DFT results

At the MACE-MPA-0 (machine-learned potential) level, CoHfNi2Si4 in #6 shows a bulk modulus of 141 GPa.

At the DFT-PBE level, wurtzite GaP ((0001)-plane biaxial strain: +1.5%) shows an a-axis lattice constant of 3.939 Å, a cell parameter along the c axis of 6.361 Å, a mass density of 3.914 g/cc, a mean nearest-neighbor separation of 2.396 Å, a minimum first-shell distance around Ga of 2.396 Å and a longest Ga bond length in the first coordination shell of 2.406 Å. Measurements on GaP (P63mc) find a = 3.839, c = 6.34 Å (nanostructure, powder X-ray diffraction). Measurements on unstrained GaP (zinc blende, F-43m) find a density of 4.138 g/cm³.